Q: What does LDA give for RbScO2 (P63/mmc) (-4.5% biaxial strain in the (0001) plane)?
A: The V/N is 12.8 A^3/atom.
When unstrained RbScO2 (P63/mmc) is measured, the volume is 14.63 Å³/atom (diffraction).

Q: What does PBEsol give for PdCoNi6 (R-3m)?
A: The net spin moment is 0.69 μ_B/atom.

Q: What does PBE give for Mn2AuAl (Pmmm) (-0.75% (001) biaxial strain)?
A: The net spin moment is 1.55 μ_B/atom.

Task: estimate the GFN1-xTB (tight binding) result for Sn5Ge2Si3 (R3m) (uniaxially strained by +1.5% along [0001]).
Answer: E(ε) − E(0) 1.240 meV per atom and uniaxial tensile stress (negative in compression) 1.034 GPa

Q: What does LAK give for MgHgZn3Se5 (Cm) (using the MgHgZn3S5 cell parameters)?
A: The theoretical energy band gap is 1.53 eV.

Q: What does LAK give for Pb2TiSnO6 (Fm-3m)?
A: The mh* (harmonic average over directions) is 0.590 mₑ.

Task: estimate the PET-OMat-S (machine-learned potential) result for germanium monoselenide (P63mc) (remark: doubtful: it includes the strain energy of another functional's geometry).
Answer: ΔHf -0.12 eV per atom
In the lab, GeSe (Pnma) shows a formation enthalpy of -50.3 kJ/mol (298.15 K).

Task: estimate the PBEsol result for SrCaNi4As4 (C2/m) (uniaxially strained by +1% along [100]).
Answer: maximum first-shell bond length around arsenic 2.701 Å and average transverse strain -0.238 %

Q: What does LDA give for SiCl3 (C2/m) (+4.5% shear strain between [010] and [100]) (remark: without LO-TO splitting)?
A: The highest optical phonon frequency at Γ is 619 cm-1.

Task: estimate the PET-OMAD-S (machine-learned potential) result for an isolated sheet of niobium disulphide (ε_biax = -1.5% in plane).
Answer: E(ε) − E(0) 4.201 meV per atom and average in-plane stress (tensile positive) -1.463 N/m

Task: estimate the revPBE+D3(BJ) result for wurtzite boron monophosphide.
Answer: GH 172.1 GPa, E_VRH 389.2 GPa, elastic stiffness constant C11 432.4 GPa, elastic stiffness constant C12 64.31 GPa and elastic stiffness constant C13 23.74 GPa
In the lab, BP (F-43m) shows a shear modulus of 136 GPa and a Young's modulus of 362 GPa (polycrystal, nanoindentation).

Task: estimate the HSE06@PBE result for Ga5As4Sb (Cm).
Answer: theoretical energy band gap 0.91 eV

Task: estimate the r2SCAN+rVV10 result for an isolated sheet of TaMoSe4.
Answer: theoretical energy band gap 0.00 eV

Q: What does rigid-ion Morse (force field) give for MgZnGe2O6 (R3)?
A: The lowest optical phonon frequency at Γ (imaginary shown as negative) is 169.0 cm-1.

Task: estimate the WC result for NiAs-type chromium(II) telluride.
Answer: N(E) within ~0.2 eV of EF 0.496 states/eV per atom, mean magnitude of the group velocity on the Fermi surface 3.806 10⁵ m/s, electron spin polarization in an energy window around EF 57.77 % and maximum local spin moment 3.736 μB
When it is measured, the ordered moment is 2.45 μB (NiAs type, for Cr).

Q: What does PET-OMAD-S (machine-learned potential) give for BiAs3Se2Te4 (Imm2)?
A: The V/N is 26.1 A^3/atom.

Task: estimate the PBEsol result for Ga2Al3P2As3 (Cm) (remark: doubtful).
Answer: me* 0.33 mₑ

Task: estimate the PBEsol result for LuYFe4 (F-43m).
Answer: V/N 14.7 A^3/atom

Task: estimate the optB86b-vdW result for Bi2LuAlO6 (P4/mmm) (using the Bi2ScAlO6 cell parameters).
Answer: theoretical energy band gap 0.00 eV

Q: What does PET-OMat-S (machine-learned potential) give for Ir3AuAlB7 (Pm)?
A: The V/N is 10.7 A^3/atom.

Task: estimate the LAK result for PdCd3 (Pm-3m) (remark: doubtful).
Answer: N(E) within ~0.2 eV of EF 0.313 states/eV per atom

Q: What does PBE give for In6PNAs4 (Pmm2) (+2.4% biaxial strain parallel to (001), zero out-of-plane strain)?
A: The E(ε) − E(0) is 11.18 meV per atom and the average in-plane stress (σxx + σyy)/2 (tensile > 0) is 2.647 GPa.

Q: What does PBE give for Ag (Fm-3m)?
A: The bulk elastic modulus is 91 GPa.
Experiment gives Ag (Fm-3m) a bulk modulus of 100.7 GPa (fcc).

Task: estimate the r2SCAN result for Y3AlP4 (Pm-3m).
Answer: νH 0.234, longitudinal wave velocity of the polycrystalline aggregate 6.409 km s⁻¹, transverse acoustic velocity vT in polycrystalline form 3.776 km s⁻¹ and ΘD (elastic) 445.8 K